Simulation summary

With PET-MAD-S 1.6 (machine-learned potential), we obtain for Bi2Se3 (P21/m) (-4.5% biaxial strain in the (100) plane) a volume of 30.7 Å3/atom. Experimentally, unstrained Bi2Se3 (R-3m) has a volume of 28.38 Å³/atom (diffraction).